First-principles data

We ran rVV10 on In₂NP [No. 187] (remark: without LO-TO splitting) and found that its highest optical phonon frequency at Γ is 448 cm-1.
We ran PET-OMat-S (machine-learned potential) on CoMgO₂ [No. 156] (remark: not the ground state; without LO-TO splitting) and found that its highest optical phonon frequency at Γ is 511 cm-1.
We ran PET-OMat-S (machine-learned potential) on Ag₂Co₃Tm [No. 191] (remark: without LO-TO splitting) and found that its highest optical phonon frequency at Γ is 261 cm-1.
When ordered GaP₀.₅As₀.₅ [No. 160] (at the lattice parameters of In₂PAs) is calculated with PBEsol (remark: without LO-TO splitting), the highest optical phonon frequency at Γ is 281 cm-1.
When ordered Mg₀.₅Zn₀.₅O [No. 115] (sheared by +1.8% between the [110] and [001] axes) is calculated with PBEsol (remark: without LO-TO splitting), the highest optical phonon frequency at Γ is 603 cm-1.
When half-Heusler LuNiSb [F-43m] is calculated with AM05 (remark: without LO-TO splitting), the highest optical phonon frequency at Γ is 213 cm-1.
We ran rVV10 on Ge₂Au₂Te₅ [No. 164] (remark: without LO-TO splitting) and found that its highest optical phonon frequency at Γ is 141 cm-1.
When ordered Sn₀.₅Ge₀.₅O₂ [No. 65] (ε_[100] = +0.5%, uniaxial) is calculated with PBE (remark: without LO-TO splitting), the highest optical phonon frequency at Γ is 740 cm-1.
When TiSi (titanium monosilicide) [No. 129] is calculated with r2SCAN (remark: without LO-TO splitting), the highest optical phonon frequency at Γ is 282 cm-1.
When ordered Zn₀.₅Hg₀.₅S₀.₅Se₀.₅ [No. 160] is calculated with Stillinger-Weber (force field) (remark: without LO-TO splitting), the highest optical phonon frequency at Γ is 409 cm-1.
We ran LDA on CaF2-type cobalt disilicide (remark: without LO-TO splitting) and found that its highest optical phonon frequency at Γ is 349 cm-1.
As measured, Cu2O (Pn-3m) has a highest zone-centre phonon of 79 meV, or 637 cm⁻¹ (Γ4- (Γ15-) mode). When Cu2O [Pn-3m] is calculated with r2SCAN (remark: without LO-TO splitting), the highest optical phonon frequency at Γ is 654 cm-1.
When ordered Ga₀.₈Al₀.₂N [No. 160] is calculated with SevenNet-0+D3(BJ) (machine-learned potential) (remark: without LO-TO splitting), the highest optical phonon frequency at Γ is 739 cm-1.
We ran PET-OMAD-S (machine-learned potential) on Hf₃Si₅C₄Ge₄ [No. 6] (remark: without LO-TO splitting) and found that its highest optical phonon frequency at Γ is 899 cm-1.
We ran PBE on LaTiO2Se [P4/mmm] (remark: without LO-TO splitting) and found that its highest optical phonon frequency at Γ is 385 cm-1.
We ran PBE on Al2PAs [P3m1] (remark: without LO-TO splitting) and found that its highest optical phonon frequency at Γ is 404 cm-1.
We ran PET-MAD-S 1.6 (machine-learned potential) on ordered Hf₀.₅Ti₀.₅C [No. 123] (remark: without LO-TO splitting) and found that its highest optical phonon frequency at Γ is 640 cm-1.
When Al₃PAsSb [No. 156] is calculated with PBEsol (remark: without LO-TO splitting), the highest optical phonon frequency at Γ is 425 cm-1.
When ZnCd₄MgS₆ [No. 156] is calculated with PET-MAD-S 1.6 (machine-learned potential) (remark: without LO-TO splitting), the highest optical phonon frequency at Γ is 384 cm-1.
When ordered Hg₀.₅Zn₀.₅S₀.₅Te₀.₅ [No. 156] is calculated with PBEsol (remark: without LO-TO splitting), the highest optical phonon frequency at Γ is 290 cm-1.
In the lab, CdS (F-43m) shows a highest zone-centre phonon of 246 cm⁻¹ (film, 4.1 nm, 100 K, in situ resonant Raman). When zinc blende cadmium sulfide [No. 216] is calculated with PBE+D3(BJ) (remark: without LO-TO splitting), the highest optical phonon frequency at Γ is 233 cm-1.
We ran MACE-MPA-0 (machine-learned potential) on H2HgSnO4 [Pmc21] (remark: without LO-TO splitting) and found that its highest optical phonon frequency at Γ is 2867 cm-1.
We ran MACE-MPA-0 (machine-learned potential) on PdTe₂ (palladium ditelluride) [No. 164] (under an applied pressure of 1.5 GPa) (remark: without LO-TO splitting) and found that its highest optical phonon frequency at Γ is 157 cm-1.
We ran PET-OMAD-S (machine-learned potential) on AuSrSi₃ [No. 107] (biaxially strained by +1.5% in the (001) plane) (remark: without LO-TO splitting) and found that its highest optical phonon frequency at Γ is 360 cm-1.